Formula & Symmetry & Theory & Remark & Result & observed \\
\hline
Ba7CrNb4V4O24 & C2 & HSE06 & - & largest atomic magnetic moment 3.04 Bohr magnetons; saturation magnetization 0.00 T; energy advantage of parallel spin alignment over the best alternative arrangement -23 meV per magnetic atom & - \\
Ni3Mg & Pm-3m, #221 & r2SCAN+rVV10 & - & largest atomic magnetic moment 0.54 Bohr magnetons; saturation magnetization 0.36 T; absolute spin polarisation at the Fermi level 68 %; energy advantage of parallel spin alignment over the best alternative arrangement 53 meV per magnetic atom & - \\
Mg3ZnCr8F48 & P-1 & r2SCAN+U+rVV10 & the magnetic order is undecided & largest atomic magnetic moment 0.85 Bohr magnetons; saturation magnetization 0.13 T; energy advantage of parallel spin alignment over the best alternative arrangement 0.0 meV per magnetic atom & - \\
RhY2 & I4/mcm, #140 & r2SCAN & the magnetic order is undecided & largest atomic magnetic moment 0.10 Bohr magnetons; saturation magnetization 0.07 T; absolute spin polarisation at the Fermi level 23 %; energy advantage of parallel spin alignment over the best alternative arrangement 2 meV per magnetic atom & - \\
Pb7Rb24SbF48 & P1, #1 & r2SCAN & the magnetic order is undecided & largest atomic magnetic moment 0.17 Bohr magnetons; saturation magnetization 0.01 T; energy advantage of parallel spin alignment over the best alternative arrangement -1 meV per magnetic atom & - \\
ReTa17Li18O36 & Amm2, #38 & r2SCAN & the magnetic order is undecided & largest atomic magnetic moment 0.76 Bohr magnetons; saturation magnetization 0.03 T; energy advantage of parallel spin alignment over the best alternative arrangement 0.0 meV per magnetic atom & - \\
CoCd12Hg11O24 & C2/m, #12 & r2SCAN & the magnetic order is undecided & largest atomic magnetic moment 2.26 Bohr magnetons; saturation magnetization 0.04 T; energy advantage of parallel spin alignment over the best alternative arrangement 0.0 meV per magnetic atom & - \\
LaPd2O4 & I41/a & r2SCAN & the magnetic order is undecided & largest atomic magnetic moment 0.12 Bohr magnetons; saturation magnetization 0.06 T; absolute spin polarisation at the Fermi level 28 %; energy advantage of parallel spin alignment over the best alternative arrangement 3 meV per magnetic atom & - \\
Cs4RuO4 & C2/m & r2SCAN & the magnetic order is undecided & largest atomic magnetic moment 1.00 Bohr magnetons; saturation magnetization 0.00 T; energy advantage of parallel spin alignment over the best alternative arrangement 0.0 meV per magnetic atom & - \\
CuV3O8 & C2/m & r2SCAN+rVV10 & - & largest atomic magnetic moment 0.70 Bohr magnetons; saturation magnetization 0.00 T; energy advantage of parallel spin alignment over the best alternative arrangement -106 meV per magnetic atom & - \\
Pt4CeCa3 & Pm, #6 & r2SCAN & - & largest atomic magnetic moment 0.78 Bohr magnetons; saturation magnetization 0.00 T; absolute spin polarisation at the Fermi level 0.00 %; energy advantage of parallel spin alignment over the best alternative arrangement -5 meV per magnetic atom & - \\
MnCaNaH6 & F-43m, #216 & r2SCAN+rVV10 & - & largest atomic magnetic moment 1.53 Bohr magnetons; saturation magnetization 0.00 T; energy advantage of parallel spin alignment over the best alternative arrangement -4 meV per magnetic atom & - \\
MoInO4 & Cmmm, #65 & r2SCAN+U & the magnetic order is undecided & largest atomic magnetic moment 0.56 Bohr magnetons; saturation magnetization 0.16 T; energy advantage of parallel spin alignment over the best alternative arrangement 0.0 meV per magnetic atom & - \\
U3Ni4Si4 & Immm & r2SCAN & - & largest atomic magnetic moment 2.12 Bohr magnetons; saturation magnetization 0.00 T; absolute spin polarisation at the Fermi level 0.00 % & - \\
CoAs2O6 & P-31m, #162 & HSE06 & - & largest atomic magnetic moment 2.69 Bohr magnetons; saturation magnetization 0.00 T; energy advantage of parallel spin alignment over the best alternative arrangement -6 meV per magnetic atom & ordered moment 2.66 μB (for Co, low-temperature neutron powder diffraction) \\
V7TiY8O32 & I-4, #82 & B3LYP & the magnetic order is undecided & largest atomic magnetic moment 0.19 Bohr magnetons; saturation magnetization 0.02 T & - \\
Sr8Ba7KO16 & C2/m, #12 & r2SCAN0 & the magnetic order is undecided & largest atomic magnetic moment 0.24 Bohr magnetons; saturation magnetization 0.02 T & - \\
FeAs3O6 & Cmc2_1, #36 & r2SCAN+U & the magnetic order is undecided & largest atomic magnetic moment 3.69 Bohr magnetons; saturation magnetization 0.37 T; energy advantage of parallel spin alignment over the best alternative arrangement 0.0 meV per magnetic atom & - \\
Zr3VFe8 & P3m1 & r2SCAN & - & largest atomic magnetic moment 2.62 Bohr magnetons; saturation magnetization 0.92 T; absolute spin polarisation at the Fermi level 16 % & - \\
CoGa15Si16O48 & P31m & r2SCAN & the magnetic order is undecided & largest atomic magnetic moment 2.16 Bohr magnetons; saturation magnetization 0.03 T; energy advantage of parallel spin alignment over the best alternative arrangement 0.0 meV per magnetic atom & - \\
InEuCa & Pnma, #62 & r2SCAN & - & largest atomic magnetic moment 7.00 Bohr magnetons; saturation magnetization 0.00 T; absolute spin polarisation at the Fermi level 0.00 %; energy advantage of parallel spin alignment over the best alternative arrangement -21.1 meV per magnetic atom & - \\
Ba3NiTa2O9 & P-3m1 & r2SCAN+U & - & largest atomic magnetic moment 1.74 Bohr magnetons; saturation magnetization 0.00 T; energy advantage of parallel spin alignment over the best alternative arrangement -1 meV per magnetic atom & - \\
AlCo4Zr & F-43m, #216 & r2SCAN & - & largest atomic magnetic moment 1.59 Bohr magnetons; saturation magnetization 0.80 T; absolute spin polarisation at the Fermi level 51 %; energy advantage of parallel spin alignment over the best alternative arrangement 43 meV per magnetic atom & - \\
Ti2Co3Pt3 & Pmmm & r2SCAN & - & largest atomic magnetic moment 1.65 Bohr magnetons; saturation magnetization 0.29 T; absolute spin polarisation at the Fermi level 81 %; energy advantage of parallel spin alignment over the best alternative arrangement 54 meV per magnetic atom & - \\